Calculated properties

[LDA+U] cubic Ca2NiWO6 in Fm-3m, cubic (remark: doubtful): electron effective mass m* = 2.51 m_0
[r²SCAN] orthorhombic ordered Ge0.375Si0.625 in Cmm2, orthorhombic, uniaxial [010] strain of -1.6%: d_max from Si to its first coordination shell = 2.396 Å, mean transverse strain ε_trans = 0.305 %
[r²SCAN] PtSe2, sheet, on the lattice of HfSe2: electron effective mass m* = 0.30 m_0
[PBE+U] Eu3Ga2Al3 in P63/mmc: lattice constant a = 5.685 Å, unit-cell parameter c = 14.15 Å
[PBEsol] tetragonal TaVC2 in P4/mmm, tetragonal: volume = 10.0 A^3/atom
[PBEsol] beta-Sn3N4 in P63/m, +1% uniaxial strain along [0001]: volume = 16.6 A^3/atom
[PBEsol] ThTi2O6 in C2/m, +2% uniaxial strain along [001] (remark: without LO-TO splitting): highest phonon wavenumber at q = 0 (without LO–TO splitting) = 732 cm-1 [lab value: unstrained ThTi2O6 (brannerite (monoclinic), C2/m): highest zone-centre phonon = 765 cm⁻¹ (ceramic, Raman spectroscopy)]
[PW91] rhombohedral ordered In0.5GaAl0.5O3 in R3, rhombohedral, (0001)-plane biaxial strain: +1%: calculated bandgap energy = 2.14 eV